Simulation summary

Compound  Symmetry  System  Theory  Remark  Result  experiment
MgZn₂SeTe₂  P3m1, no. 156  -  DFT (PBEsol)  -  energy of formation -0.59 eV/atom  -
LiMgLa₂Rh₂Si₄  C222, no. 21  -  HSEsol  -  density of states within about 0.2 eV of the Fermi level 0.465 states/eV per atom  -
Ca₂BiI  P4/mmm, no. 123  -  WC  -  bulk modulus 34 GPa  -
Fe4Cd3Ge  P4/mmm  -  PBEsol+SOC  -  density of states within about 0.2 eV of the Fermi level 0.922 states/eV per atom; largest spin moment on one atom 2.569 μB; largest orbital moment on one atom, in size 0.082 μB  -
Sn₄Si₃  R3m, no. 160  -  MS-B86bl  doubtful: it includes the strain energy of another functional's geometry  energy of formation 0.19 eV/atom  -
NpSn₃  Pm3̄m, no. 221  ε_biax = +3% in the (001) plane  hybrid DFT (HSE06)  -  net moment 0.00 μB/atom  -
ScTiRu₆B  P4₂/mmc, no. 131  -  DFT (r2SCAN)  -  reflectance at 589 nm 59.89 %; extinction coefficient at 589 nm 3.856; refractive index at 193 nm 1.156; extinction coefficient at 193 nm 2.350  -
SnGe4S3Te2  I4mm  -  DFT (r2SCAN)  -  volume 24.6 Å³/atom  -
MgLa₂HfO₆  R3̄, no. 148  with the lattice vectors of MgLa₂GeO₆  DFT (r2SCAN)  -  hole mass (harmonic mean over directions) 1.074 m_e  -
Mn₂Ag₂AsS₆  C2/m, no. 12  C2/m configuration, 56% heteroatomic pairs  hybrid DFT (HSE06)  doubtful: it includes the strain energy of another functional's geometry  energy of formation -0.28 eV/atom  -
In₅GaSb₆  P3m1, no. 156  -  PET-OMAD-S (machine-learned potential)  -  bulk modulus 42 GPa  -
ZnGeP₂  Pmm2, no. 25  -  sX-LDA  -  calculated band gap 0.56 eV  ZnGeP2 (I-42d): band gap = 2.0 eV (single crystal, absorption edge and electroreflectance)
C₁₂H₁₀Cl₂ZnN₂O₄  P1̄, no. 2  with the lattice vectors of C₁₂H₁₀Cl₂HgN₂O₄  r2SCAN+D3(BJ)  doubtful  hole mass (harmonic mean over directions) 3.785 m_e  -
VNbO₅  P4/nmm, no. 129  -  rev-vdW-DF2  -  energy of formation -2.55 eV/atom  -
NiRuGe₂  P2₁/m, no. 11  -  PET-OMat-S (machine-learned potential)  -  shear modulus (Hill average) 61.17 GPa; Young's modulus (Hill average) 162.0 GPa; Poisson's ratio (Hill average) 0.324; longitudinal speed of sound in a polycrystal 5.105 km/s; transverse speed of sound in a polycrystal 2.606 km/s; elastic Debye temperature 360.2 K  -
Au2Mo2O7  P-1  -  SevenNet-0 (machine-learned potential)  -  bulk modulus 29 GPa  -
zinc-blende CdSe  -  ε_biax = +2.4% in the (110) plane  HSE12s  -  calculated band gap 1.40 eV  unstrained CdSe (zincblende, F-43m): band gap = 1.7 eV (300 K)
UIr₃B₂  P6/mmm, no. 191  +0.5% [0001] uniaxial strain  DFT (r2SCAN)  -  net moment 0.34 μB/atom  -
W₆PtRh  P4/mmm, no. 123  under 4.5 GPa pressure  DFT (r2SCAN)  -  change in volume -1.387 %  -
GeI₂  P6₃mc, no. 186  -  MS2  -  hole mass (harmonic mean over directions) 1.424 m_e  -
CsTlMnCl₄Br₂  I4̄m2, no. 119  -  DD-r2SCANH  -  net moment 0.33 μB/atom  -
LiTaS₃  Pnma, no. 62  -  DFT (r2SCAN)  -  hole mass (harmonic mean over directions) 0.926 m_e  -
Sc2GaAlN4  I-4  -  DFT (PBEsol)  -  volume 12.5 Å³/atom  -
ScInO₃  P2/m, no. 10  -  mBJ  -  calculated smallest direct gap 3.758 eV  -
BaRu₂Ge₂  Fddd, no. 70  -  DFT (PBEsol)  -  volume 21.0 Å³/atom  -
LuCo₅  P6/mmm, no. 191  -  PET-OMat-S (machine-learned potential)  -  shear modulus (Hill average) 55.22 GPa; Young's modulus (Hill average) 145.0 GPa; elastic constant C11 196.3 GPa; elastic constant C12 92.37 GPa; elastic constant C13 85.68 GPa; elastic constant C33 245.1 GPa  -
CuAlTe2  I-42d  +1.6% uniaxial strain along [100]  DFT-LDA  -  calculated smallest direct gap 1.178 eV  unstrained CuAlTe2 (I-42d): band gap = 2.06 eV
NbAg₂  P6/mmm, no. 191  applied [0001]–[11̄00] shear of +1.12%  DFT (r2SCAN)  -  mean distance to the nearest neighbour 2.699 Å; shortest distance from Ag to its first shell of neighbours 2.699 Å; longest distance from Ag to its first shell of neighbours 3.039 Å  -
Hf₃MoCo₂Ge₃  Amm2, no. 38  -  hybrid DFT (HSE06)  -  lowest optical phonon at the zone centre (negative if imaginary) 78.78 cm⁻¹  -
CsMnOSe  P4/nmm  -  DFT-LDA  not the ground state  density of states within about 0.2 eV of the Fermi level 0.841 states/eV per atom; spin polarisation near the Fermi level 98.16 %; largest spin moment on one atom 3.648 μB  -
Ag₇AuAl₂Sb  Cm, no. 8  -  DFT (PBEsol)  -  volume 17.1 Å³/atom  -
NaTaF₃  Imma, no. 74  -  DFT (PBEsol)  doubtful: a missing or small moment may come from starting with too little spin, or none  density of states within about 0.2 eV of the Fermi level 0.360 states/eV per atom  -